As measured, unstrained YTaO4 (P2/c) has a volume of 12.22 Å³/atom (diffraction). HSE06 predicts that M-YTaO₄ (No. 15) (+1% strain applied along the [100] axis) has a volume of 12.3 Å3/atom.
WC predicts that Mo₂Nb₃N₅ (No. 187) (remark: doubtful: it includes the strain energy of another functional's geometry) has a formation energy per atom of -1.20 eV/atom.
vdW-DF2 gives In2PdNi (P4/mmm) a volume of 19.0 Å3/atom.
PET-MAD-S 1.6 (machine-learned potential) gives InGa₂B₂Bi₅ (No. 160) a formation energy per atom of 0.42 eV/atom.